First-principles data

When BaCl4Sr in P4/mmm (+0.8% equibiaxial strain in (110)) is calculated with r2SCAN meta-GGA, the volume per atom is 31 Å³ per atom.
When LiNaO4PTl in I-4 is calculated with DFT (PBEsol), the volume per atom is 13 Å³ per atom.
We ran WC on K2BaPtO4 in I-4m2 (+2% biaxial strain in the (001) plane) and found that its volume per atom is 18 Å³ per atom.
We ran DFT (PBEsol) on La2VNiO6 in R-3 (-1% biaxial strain in the (0001) plane) (remark: not the ground state) and found that its volume per atom is 11 Å³ per atom.
When PbYZn in P63/mmc is calculated with r2SCAN meta-GGA, the volume per atom is 24 Å³ per atom.
When Ge2Pt in Pnnm is calculated with HSE06 hybrid DFT, the volume per atom is 18 Å³ per atom. Experiment gives Ge2Pt (Pnnm) a volume of 17.39 Å³/atom (diffraction).
We ran DFT (PBEsol) on AlCrHfRu in F-43m (+2.4% equibiaxial strain in (111)) and found that its volume per atom is 16 Å³ per atom.
We ran r2SCAN meta-GGA on PdAg2Sn4 in C2/m and found that its volume per atom is 22 Å³ per atom.
We ran r2SCAN meta-GGA on NiPtGe2 in P21/m and found that its volume per atom is 15 Å³ per atom.
When AgAu3Nb6 in Amm2 is calculated with PET-OMat-S (machine-learned potential), the volume per atom is 18 Å³ per atom.
We ran HISS on AsPdRh in P4/nmm and found that its volume per atom is 15 Å³ per atom.
We ran PET-OMAD-S (machine-learned potential) on In4Se8Sn in R3m and found that its volume per atom is 27 Å³ per atom.
When Ir6NbTa in P-6m2 is calculated with PET-OMAD-S (machine-learned potential), the volume per atom is 15 Å³ per atom.
We ran r2SCAN meta-GGA on Au4Cu3In in I4/mmm (+1.6% uniaxial strain along [100]) and found that its volume per atom is 16 Å³ per atom.
We ran DFT (PBEsol) on Al3Mn2Pd in P4/mmm (antiferromagnetic order between adjacent (110) planes) and found that its volume per atom is 13 Å³ per atom.
We ran r2SCAN meta-GGA on LaNaO6Zr2 in R3 (-0.75% uniaxial deformation along [1-100]) and found that its volume per atom is 14 Å³ per atom.
We ran vdW-DF-cx on Rb2Sn3Te5 in C2/m and found that its volume per atom is 39 Å³ per atom.
We ran r2SCAN meta-GGA on Ag2MgSiO4 in I-4 (at 6 GPa) and found that its volume per atom is 12 Å³ per atom.
When C4H10S in P1 is calculated with r²SCAN+D3(BJ), the volume per atom is 9 Å³ per atom.
When cubic double perovskite Ba2NbO6Y is calculated with DFT-LDA, the volume per atom is 15 Å³ per atom. Experimentally, it has a volume of 14.99 Å³/atom (diffraction).
We ran DFT (PBEsol) on InOPZn in Pmc21 (-1.5% uniaxial deformation along [100]) and found that its volume per atom is 18 Å³ per atom.
We ran r2SCAN meta-GGA on C3Mo2V2 in R3m (external pressure of 8 GPa) and found that its volume per atom is 10 Å³ per atom.
When Ge4Ni2VZr in P4mm is calculated with r2SCAN meta-GGA, the volume per atom is 15 Å³ per atom.
We ran DFT (PBEsol) on PSnTe2Y4 in Imma and found that its volume per atom is 27 Å³ per atom.